Simulation summary

In4 S3 Se3 (Cm, monoclinic); optPBE-vdW; V/N 26 A^3/atom
Ge2 Nb1 O8 Y1 (I4̄, tetragonal); PET-MAD-S 1.6+D3(BJ) (machine-learned potential); bulk modulus K 207 GPa
Sc1 W1 (P4/nmm, tetragonal), on the lattice of TiW; r2SCAN; room-temperature resistivity 14 μΩ-cm
Ca1 Ge1 O7 Si1 Zr1 (P1, triclinic); PBEsol; average electronic part of the relative permittivity 3.549; long-wavelength index of refraction (isotropic average) 1.884
Ag1 Ba1 Na1 Sn1 Te4 (I4̄, tetragonal); PBEsol; directionally averaged hole effective mass (harmonic mean) 0.751 m_0; highest Gamma-point phonon wavenumber of the calculated cell 182.4 cm^-1
Nb3 S7 Se1 Sn1 (P3m1, trigonal); GFN1-xTB (tight binding) (remark: doubtful: it relaxed to a cell whose proportions differ from the given one's by over 8%); V/N 17 A^3/atom
Ag1 Au2 Ca1 Zn2 (P3̄m1, trigonal); MACE-MPA-0 (machine-learned potential); G_H 23.09 GPa; Young's modulus (Voigt–Reuss–Hill average) 61.01 GPa; elastic tensor component C11 116.8 GPa; elastic tensor component C12 64.71 GPa; elastic tensor component C13 38.04 GPa; elastic tensor component C33 54.53 GPa
copper aluminum sulfide (P6₃/mmc, hexagonal), +2.4% uniaxial strain along [11-20], other dimensions held; PBEsol (remark: without LO-TO splitting); highest optical phonon frequency at Γ 486 cm^-1; vs observed: unstrained CuAlS2 (I-42d): highest zone-centre phonon = 446 cm⁻¹ (single crystal, 300 K, Raman scattering)
Ir1 Mn1 Nb1 Ru1 (F4̄3m, cubic), -0.5% biaxial strain in the (111) plane; PBEsol; lowest ω_opt(Γ) (< 0 if imaginary) 175.8 cm^-1
Li1 Ni5 (P4/mmm, tetragonal); MS1; formation enthalpy 0.0 eV/atom
B19 TiPd (Pmma), +2.4% biaxial strain in the (100) plane, other dimensions held; BEEF-vdW; density of electronic states g(E) within roughly 0.2 eV on either side of the Fermi level 1.386 states/eV per atom; mean Fermi speed 2.569 10⁵ m/s; E_strained − E_unstrained 16.14 meV/atom; direction-averaged in-plane stress σ_ip (positive for tension) 6.758 GPa
AgGaP2Se4S2 (C2); LDA (remark: doubtful); directionally averaged hole effective mass (harmonic mean) 0.547 m_0